At the r²SCAN level, Ca$_{3}$Mg$_{7}$Zn$_{4}$ (No. 12) shows a length of lattice vector a of 16.79 Å, a b of 4.457 Å and a lattice parameter c of 10.66 Å.

At the r²SCAN level, an aluminum atom occupying a germanium lattice site (site 1 of 3) in Ti$_{3}$Nb$_{3}$Ge$_{4}$ (No. 5) (1 in 12) shows a length of lattice vector a of 9.657 Å, a b of 9.687 Å, a lattice parameter c of 3.491 Å, an average bond length at the dopant site (9 nearest neighbors) of 2.674 Å and a lattice volume change on a per-atom basis of 0.164 %.

At the r²SCAN level, La$_{2}$Pt$_{3}$NiIn$_{2}$ (No. 156) shows a length of lattice vector a of 4.591 Å, a lattice parameter c of 9.544 Å, a density of 10.97 g/cm³, a nearest-neighbor distance averaged over all atoms of 2.775 Å and a shortest interatomic contact of 2.681 Å.

According to r²SCAN, Na substituting for Mg (6-fold site) in Mg2Mo3O8 (P63mc) (1 in 4) (remark: doubtful: this method may have relaxed the cell to another structure than the given one) has a length of lattice vector a of 5.763 Å, a lattice parameter c of 10.65 Å, an average bond length at the dopant site (6 nearest neighbors) of 2.337 Å and a lattice volume change on a per-atom basis of 3.433 %.

According to r²SCAN, Pt3Ge (I4/mcm) has a length of lattice vector a of 5.533 Å, a lattice parameter c of 7.983 Å, a density of 17.88 g/cm³, a nearest-neighbor distance averaged over all atoms of 2.564 Å and an average distance between Ge and its 12 nearest neighbours of 2.798 Å.

According to r²SCAN, Ag$_{5}$Cu$_{3}$ (No. 166) has a length of lattice vector a of 2.816 Å and a lattice parameter c of 53.29 Å.

At the r²SCAN level, a lead atom occupying an aluminum lattice site (site 6 of 6) in Al$_{6}$PAsSb$_{4}$ (No. 1) (1 in 24) shows a length of lattice vector a of 4.258 Å, a b of 8.499 Å, a lattice parameter c of 9.469 Å, an average bond length at the dopant site (4 nearest neighbors) of 2.836 Å and a lattice volume change on a per-atom basis of 1.704 %.

At the r2SCAN+D3(BJ) level, a phosphorus atom occupying a selenium lattice site (site 1 of 3) in Sn$_{2}$PtS$_{3}$Se$_{3}$ (No. 156) (1 in 12) shows a length of lattice vector a of 3.690 Å, a lattice parameter c of 17.50 Å, an average bond length at the dopant site (3 nearest neighbors) of 2.614 Å and a lattice volume change on a per-atom basis of -0.505 %.

At the r²SCAN level, ZrAu$_{2}$Al$_{2}$ (No. 129) shows a length of lattice vector a of 4.094 Å, a lattice parameter c of 10.82 Å, a density of 9.873 g/cm³, a nearest-neighbor distance averaged over all atoms of 2.597 Å and a shortest interatomic contact of 2.392 Å.

According to r²SCAN, a cadmium atom occupying a palladium lattice site in Sc$_{3}$Pd$_{2}$Zn$_{7}$ (No. 12) (1 in 6) has a length of lattice vector a of 8.977 Å, a b of 5.179 Å, a lattice parameter c of 8.988 Å, an average bond length at the dopant site (6 nearest neighbors) of 2.698 Å and a lattice volume change on a per-atom basis of 1.006 %.

According to r²SCAN, Fe2P2O7 (C2/m) has a length of lattice vector a of 6.528 Å, a b of 8.018 Å, a lattice parameter c of 4.701 Å, a density of 3.931 g/cm³, a nearest-neighbor distance averaged over all atoms of 1.620 Å and a conventional unit-cell parameter β of 101.3 deg.

At the r²SCAN level, As substituting for Sb in Zr6IrSb2 (P-62m) (25% As) shows a length of lattice vector a of 7.798 Å, a lattice parameter c of 3.662 Å, an average bond length at the dopant site (9 nearest neighbors) of 2.923 Å and a lattice volume change on a per-atom basis of -2.038 %.

At the r²SCAN level, D019 Ti3In (P63/mmc) shows a length of lattice vector a of 5.899 Å and a lattice parameter c of 4.772 Å. Experimentally, Ti3In (P63/mmc) has a = 5.89 Å (D0_19 (Ni3Sn type), 298 K, X-ray diffraction).

At the r²SCAN level, Ni substituting for Ir (next to 12 Ir) in Ir3Rh (P4/mmm) (1 in 24) shows a length of lattice vector a of 2.703 Å, a lattice parameter c of 7.653 Å, an average bond length at the dopant site (12 nearest neighbors) of 2.686 Å and a lattice volume change on a per-atom basis of -0.707 %.

According to r²SCAN, BaAg$_{2}$Ge$_{2}$ (No. 139) has a length of lattice vector a of 4.630 Å, a lattice parameter c of 10.72 Å, a density of 7.199 g/cm³, a nearest-neighbor distance averaged over all atoms of 2.792 Å and a shortest interatomic contact of 2.508 Å. Experimentally, it has a = 4.58, c = 10.69 Å (ThCr2Si2 type).

At the r2SCAN+D3(BJ) level, NbSn2S5Se (P1) shows a length of lattice vector a of 3.593 Å, a b of 5.918 Å and a lattice parameter c of 9.918 Å.

According to r²SCAN, Ca$_{2}$IrB (No. 160) has a length of lattice vector a of 3.668 Å and a lattice parameter c of 23.27 Å.

At the r²SCAN level, SrLaCuTe3 (P-1) shows a length of lattice vector a of 4.438 Å, a b of 9.456 Å and a lattice parameter c of 9.786 Å.

According to PBEsol, a nickel atom occupying a cobalt lattice site in CoPd$_{5}$ (No. 155) (1 in 4) has a length of lattice vector a of 4.684 Å, a lattice parameter c of 13.33 Å, an average bond length at the dopant site (12 nearest neighbors) of 2.711 Å and a lattice volume change on a per-atom basis of -0.046 %.

According to r²SCAN, a cadmium atom occupying a vanadium lattice site in NbVO$_{5}$ (No. 62) (1 in 4) has a length of lattice vector a of 12.23 Å, a b of 5.595 Å, a lattice parameter c of 7.041 Å, an average bond length at the dopant site (4 nearest neighbors) of 2.134 Å and a lattice volume change on a per-atom basis of 3.958 %.

At the PBEsol level, sodium zinc antimonide (No. 129) (under -1.5% of biaxial strain in the (001) plane) shows a length of lattice vector a of 4.331 Å and a lattice parameter c of 7.481 Å. Experimentally, unstrained NaZnSb (tetragonal PbClF (Cu2Sb) type, P4/nmm) has a = 4.42, c = 7.478 Å (single crystal, 173 K, single-crystal X-ray diffraction).

At the r²SCAN level, La3Pt2 (R-3) shows a length of lattice vector a of 9.134 Å and a lattice parameter c of 17.39 Å.

At the r²SCAN level, TaNbWCo$_{9}$ (No. 38) shows a length of lattice vector a of 3.585 Å, a b of 5.071 Å and a lattice parameter c of 15.22 Å.

According to r²SCAN, Hf substituting for In (site 1 of 4) in In2GaAs2Sb (Pm) (25% Hf) has a length of lattice vector a of 7.538 Å, a b of 4.296 Å, a lattice parameter c of 10.63 Å, an average bond length at the dopant site (4 nearest neighbors) of 2.643 Å and a lattice volume change on a per-atom basis of 0.283 %.